Q: What does r²SCAN give for Rb2AuCl (space group Cmcm) (-1.2% uniaxial strain along [010])?
A: The mean atomic volume is 36.4 Å^3/atom.

Q: What does OFR2 give for Ir2Pt (space group I4/mmm)?
A: The mean atomic volume is 14.5 Å^3/atom.

Task: estimate the rVV10 result for Sn6SiS4O4 (space group F-43m, cubic).
Answer: mean atomic volume 21.6 Å^3/atom

Q: What does r²SCAN give for TiMo2Si2C5 (space group R3m, rhombohedral) (+1% biaxial strain parallel to (0001))?
A: The mean atomic volume is 11.9 Å^3/atom.

Task: estimate the r²SCAN+SOC result for Sc4Au3In (space group R-3m) (at 4.5 GPa).
Answer: mean atomic volume 19.2 Å^3/atom

Task: estimate the SCAN+rVV10 result for germanium disulfide (space group P2_1/c, monoclinic).
Answer: mean atomic volume 23.9 Å^3/atom
In experiments on GeS2 (I-42d), the volume is 22.88 Å³/atom (diffraction).

Task: estimate the HSE result for stannite copper manganese tin sulfide (+0.5% biaxial strain parallel to (110)).
Answer: mean atomic volume 20.9 Å^3/atom

Q: What does LDA give for Ag2HgSiSe2Te2 (space group Fmm2)?
A: The mean atomic volume is 27.3 Å^3/atom.

Task: estimate the SevenNet-l3i5 (machine-learned potential) result for Ba3GeO5 (space group P-43m, cubic).
Answer: mean atomic volume 20.0 Å^3/atom

Q: What does B3PW91 give for stannite copper zinc germanium selenide?
A: The mean atomic volume is 22.2 Å^3/atom.
In the lab, Cu2ZnGeSe4 (I-42m) shows a volume of 21.73 Å³/atom (diffraction).

Task: estimate the revTPSS result for HfTi2VN4 (space group P3m1, trigonal).
Answer: mean atomic volume 9.8 Å^3/atom

Task: estimate the GGA-PBEsol result for rock-salt tantalum carbide (uniaxial strain ∥ [110]: +1.5%).
Answer: mean atomic volume 11.0 Å^3/atom
When unstrained TaC (Fm-3m) is measured, the volume is 11.04 Å³/atom (diffraction).

Task: estimate the SevenNet-0+D3(BJ) (machine-learned potential) result for La2TiInO6 (space group R-3, rhombohedral).
Answer: mean atomic volume 13.3 Å^3/atom

Task: estimate the r²SCAN result for YScV2O8 (space group I-4, tetragonal).
Answer: mean atomic volume 11.2 Å^3/atom

Task: estimate the GGA-PBEsol result for alpha-B (space group R-3m) (+1.5% uniaxial strain along [11-20]).
Answer: mean atomic volume 7.2 Å^3/atom
In experiments on unstrained B (R-3m), the volume is 7.32 Å³/atom (diffraction).

Q: What does HISS give for MgYScPt2 (space group I-4m2, tetragonal)?
A: The mean atomic volume is 20.8 Å^3/atom.

Task: estimate the SevenNet-l3i5+D3(BJ) (machine-learned potential) result for In2Br5Cl (space group P1).
Answer: mean atomic volume 30.8 Å^3/atom

Q: What does PET-OMat-S (machine-learned potential) give for GaAl2N3 (space group P3m1, trigonal) (-2% biaxial strain parallel to (0001))?
A: The mean atomic volume is 10.7 Å^3/atom.

Q: What does HSE give for RbAsH (space group P-1, triclinic)?
A: The mean atomic volume is 26.8 Å^3/atom.

Q: What does rVV10 give for Bi2S2Te (space group C2/m, monoclinic) (uniaxial strain ∥ [100]: -0.75%) (remark: doubtful: it relaxed to a cell whose proportions differ from the given one's by over 8%)?
A: The mean atomic volume is 29.7 Å^3/atom.

Task: estimate the r²SCAN result for Sr2Ca2Ru4SiGe3 (space group I4mm, tetragonal).
Answer: mean atomic volume 21.8 Å^3/atom

Task: estimate the GGA-PBEsol result for RbAgAlF6 (space group C2, monoclinic).
Answer: mean atomic volume 17.0 Å^3/atom

Q: What does PET-OMat-S (machine-learned potential) give for GaAl3PAs3 (space group Cm, monoclinic)?
A: The mean atomic volume is 22.9 Å^3/atom.

Task: estimate the GGA-PBEsol result for Ag3NbS2TeSe (space group Cm, monoclinic) (-1% biaxial strain parallel to (001)).
Answer: mean atomic volume 27.1 Å^3/atom

Q: What does GGA-PBEsol give for Mg2CdZn2Te5 (space group R3m, rhombohedral)?
A: The mean atomic volume is 31.3 Å^3/atom.

Task: estimate the GGA-PBEsol result for CaRu2S5O (space group Cm, monoclinic).
Answer: mean atomic volume 16.0 Å^3/atom

Task: estimate the MACE-MPA-0 (machine-learned potential) result for CaVMnP2 (space group I-4m2, tetragonal) (remark: doubtful: it relaxed to a cell whose proportions differ from the given one's by over 8%).
Answer: mean atomic volume 16.6 Å^3/atom

Task: estimate the HSE result for Gd6As2PSb3 (space group C2/m, monoclinic).
Answer: mean atomic volume 27.6 Å^3/atom

Q: What does r²SCAN give for potassium nitrite (space group Cm, monoclinic)?
A: The mean atomic volume is 18.3 Å^3/atom.
When it is measured, the volume is 18.41 Å³/atom (diffraction).

Task: estimate the HSE result for BaCuGa (space group P-6m2, hexagonal).
Answer: mean atomic volume 27.4 Å^3/atom

Task: estimate the GGA-PBEsol result for Mg4Au3Ga (space group P4/mmm, tetragonal).
Answer: mean atomic volume 17.6 Å^3/atom

Q: What does PBEsol+D3(BJ) give for Na3Li3TePo2 (space group Imm2, orthorhombic) (uniaxial strain ∥ [001]: +2.25%)?
A: The mean atomic volume is 27.6 Å^3/atom.